First-principles data

When Ti2MgO5 (Cmcm) is measured, the bulk modulus is 167 GPa (single crystal, high-pressure single-crystal X-ray diffraction to 8 GPa).
Task: estimate the rev-vdW-DF2 result for pseudobrookite-type Ti2MgO5.
Answer: bulk elastic modulus 167 GPa

Task: estimate the DFT-HSE06 result for CuSe3Br [Pmna].
Answer: bulk elastic modulus 18 GPa

Experimentally, Nb2SnC (P63/mmc) has a bulk modulus of 180 GPa (MAX phase).
Q: What does DFT-PBEsol give for Nb2SnC MAX phase [P63/mmc]?
A: The bulk elastic modulus is 178 GPa.

Task: estimate the DFT (LDA) result for half-Heusler CoHfSb.
Answer: bulk elastic modulus 166 GPa

Measurements on HgSe (F-43m) find a bulk modulus of 51.7 GPa (zincblende).
Task: estimate the PBE0 result for tiemannite (HgSe).
Answer: bulk elastic modulus 51 GPa

When MoPbO4 (I41/a) is measured, the bulk modulus is 72 GPa.
Q: What does BLYP give for wulfenite (MoPbO4)?
A: The bulk elastic modulus is 60 GPa.

Measurements on CsH (Fm-3m) find a bulk modulus of 7.6 GPa (X-ray diffraction).
Q: What does AFQMC, under hydrostatic pressure give for rock-salt CsH [Fm-3m] (on the r2SCAN+rVV10 structure) (remark: in a supercell of 8 atoms, carried to the infinite crystal by the RPA)?
A: The bulk elastic modulus is 11 GPa.

As measured, W (Im-3m) has a bulk modulus of 323.2 GPa (bcc).
Q: What does revPBE+D3 give for W?
A: The bulk elastic modulus is 328 GPa.

Task: estimate the r2SCAN+D4 result for Ca4GdO10B3 [Cm].
Answer: bulk elastic modulus 110 GPa

Q: What does optB86b-vdW, Reuss's bound, as under hydrostatic pressure give for paraelectric SbSI?
A: The bulk elastic modulus is 20 GPa.

Task: estimate the vdW-DF-cx, Reuss's bound, as under hydrostatic pressure result for paraelectric CsH2PO4.
Answer: bulk elastic modulus 22 GPa

Measurements on SiC (F-43m) find a bulk modulus of 220 GPa (β).
Task: estimate the PBE0 result for β-SiC.
Answer: bulk elastic modulus 233 GPa

In the lab, NaI (Fm-3m) shows a bulk modulus of 16.1 GPa (295 K, average of room-temperature measurements in Landolt-Börnstein).
Q: What does r2SCAN0 give for NaI [Fm-3m]?
A: The bulk elastic modulus is 17 GPa.

In experiments on GdLiF4 (I41/a), the bulk modulus is 76 GPa (Birch-Murnaghan fit).
Q: What does HSE06+D3 give for GdLiF4 [I41/a]?
A: The bulk elastic modulus is 87 GPa.

In experiments on CdS (P63mc), the bulk modulus is 62 GPa.
Task: estimate the RPBE result for wurtzite CdS [P63mc].
Answer: bulk elastic modulus 47 GPa

Measurements on InN (P63mc) find a bulk modulus of 140 GPa (wurtzite, 300 K, adiabatic, derived from measured elastic constants).
Q: What does AM05 give for InN?
A: The bulk elastic modulus is 133 GPa.

Experiment gives MgCO3 (R-3c) a bulk modulus of 117 GPa (magnesite, single crystal, high-pressure single-crystal XRD).
Q: What does PET-MAD, Reuss's bound at 300 K, on a structure that the potential relaxed and DFT didn't give for magnesite (MgCO3) [R-3c]?
A: The bulk elastic modulus is 100 GPa.

Q: What does optB86b-vdW give for BaB6 [Pm-3m]?
A: The bulk elastic modulus is 149 GPa.

Task: estimate the DFT-r2SCAN result for sillenite-type TiBi12O20.
Answer: bulk elastic modulus 61 GPa

Measurements on HfB2 (P6/mmm) find a bulk modulus of 222 GPa.
Q: What does r2SCAN, Reuss's bound at 300 K give for AlB2-type HfB2 [P6/mmm]?
A: The bulk elastic modulus is 247 GPa.

In the lab, MnCO3 (R-3c) shows a bulk modulus of 107 GPa (calcite structure, powder, 300 K, high-pressure energy-dispersive XRD).
Q: What does DFT-HSE06 give for rhodochrosite (MnCO3)?
A: The bulk elastic modulus is 107 GPa.

Measurements on CsCl (Pm-3m) find a bulk modulus of 18.2 GPa (CsCl type).
Task: estimate the DFT-r2SCAN result for B2 CsCl.
Answer: bulk elastic modulus 18 GPa

As measured, Cr2ZnS4 (Fd-3m) has a bulk modulus of 96 GPa (300 K, synchrotron powder XRD in a diamond anvil cell with helium).
Task: estimate the r2SCAN0 result for spinel Cr2ZnS4 [Fd-3m].
Answer: bulk elastic modulus 101 GPa

Task: estimate the revPBE result for spinel-type K2HgC4N4.
Answer: bulk elastic modulus 12 GPa

Q: What does LAK give for spinel-type K2ZnC4N4?
A: The bulk elastic modulus is 23 GPa.

Experimentally, MgO2H2 (P-3m1) has a bulk modulus of 39.6 GPa (brucite (CdI2-type, trigonal), 300 K, synchrotron powder X-ray diffraction under pressure).
Task: estimate the r2SCAN+D3 result for brucite MgO2H2.
Answer: bulk elastic modulus 62 GPa

Experimentally, AlLiSi2O6 (C2/c) has a bulk modulus of 117 GPa (spodumene, Reuss average from single-crystal elastic constants).
Task: estimate the DFT-HSE06 result for AlLiSi2O6 [C2/c].
Answer: bulk elastic modulus 144 GPa

When Cd (P63/mmc) is measured, the bulk modulus is 46.7 GPa (298 K, isothermal).
Task: estimate the revTPSS result for hcp Cd [P63/mmc].
Answer: bulk elastic modulus 61 GPa

As measured, BeAlSiO4(OH) (P21/c) has a bulk modulus of 159 GPa (euclase, single crystal, isothermal, pressure derivative assumed 4, static compression).
Task: estimate the DFT-r2SCAN result for BeAlSiO4(OH) [P21/c].
Answer: bulk elastic modulus 158 GPa

In experiments on GaSb (F-43m), the bulk modulus is 57 GPa.
Task: estimate the BLYP result for GaSb.
Answer: bulk elastic modulus 36 GPa

As measured, GaCuTe2 (I-42d) has a bulk modulus of 44 GPa (chalcopyrite).
Task: estimate the vdW-DF-cx result for chalcopyrite GaCuTe2 [I-42d].
Answer: bulk elastic modulus 54 GPa

Experiment gives Ga5Gd3O12 (Ia-3d) a bulk modulus of 171.9 GPa (garnet, single crystal, 298 K, Hill average of single-crystal constants, adiabatic, ultrasonic pulse).
Task: estimate the r2SCAN+D3 result for Ga5Gd3O12 [Ia-3d].
Answer: bulk elastic modulus 177 GPa